Computed values

optB88-vdW gives TlHgCl3 (space group Pnma) a lattice constant a of 9.080 Å, a lattice constant b of 4.329 Å and a lattice constant c of 14.162 Å. When TlHgCl3 (Pnma) is measured, a = 9.16, b = 4.355, c = 14.04 Å (powder X-ray diffraction, on the paper's own axes).

r²SCAN+rVV10 predicts that inverse Heusler Fe2CoSi (space group F-43m) has a spin moment of Fe of 2.81 μB and a spin moment of Co of 1.19 μB.

vdW-DF3-opt2 predicts that Na2Be4(B2O5)(BO3)2 (space group P1) has a volume of 9.6 Å³/atom.

B3LYP predicts that Ba2YInSe5 (space group Cmc21) has a calculated least direct gap of 2.39 eV. As measured, it has a band gap of 2.31 eV (powder, diffuse reflectance).

HSE gives AgI (space group F-43m) a volume of 36.3 Å³/atom. When it is measured, the volume is 34.31 Å³/atom (diffraction).

PBE0 predicts that Mn3Sn (space group P63/mmc) has a lattice constant a of 5.971 Å and a lattice constant c of 4.773 Å. In the lab, it shows a = 5.67, c = 4.53 Å (diffraction).

optB86b-vdW predicts that Heusler Co2VGa has a volume of 11.7 Å³/atom. Experiment gives Co2VGa (Fm-3m) a volume of 12.08 Å³/atom (diffraction).

revPBE+D3 gives CaZn2 (space group Imma) a formation energy of -0.26 eV/atom. In experiments on it, the formation enthalpy is -22.5 kcal/mol (298 K).

r²SCAN-L gives fluorite-type strontium dichloride a TO phonon at Γ of 142 cm⁻¹. Experiment gives it a zone-centre TO phonon of 141 cm⁻¹ (fluorite, single crystal, infrared).

optB88-vdW predicts that berthierite (FeSb2S4) (space group Pnma) has a net magnetic moment of 0.00 μB/atom.

HSEsol gives GdB6 (gadolinium hexaboride) (space group Pm-3m) a formation energy of -0.46 eV/atom.

HISS predicts that α-divanadium pentoxide (space group Pmmn) (based on the r²SCAN-rVV10 crystal structure) has a calculated band gap of 4.01 eV. Measurements on it find an optical gap of 2.3 eV (orthorhombic layered (Pmmn), single crystal, 300 K, transmission EELS).

revPBE+D3 predicts that Be3Al2Si6O18 (beryllium aluminium silicate) (space group P6/mcc) has a volume of 11.9 Å³/atom. Measurements on it find a volume of 11.63 Å³/atom (diffraction).

vdW-DF2 gives wurtzite cuprous hydride a bulk modulus of 78 GPa. Measurements on CuH (P63mc) find a bulk modulus of 72 GPa (wurtzite, powder, equation of state from earlier experiment).

vdW-DF2 gives perovskite KMgF3 (space group Pm-3m) a formation energy of -3.64 eV/atom.

MS2 predicts that sanmartinite (zinc tungsten oxide) has a formation energy of -1.93 eV/atom. Experiment gives it a formation enthalpy of -293 kcal/mol (298 K).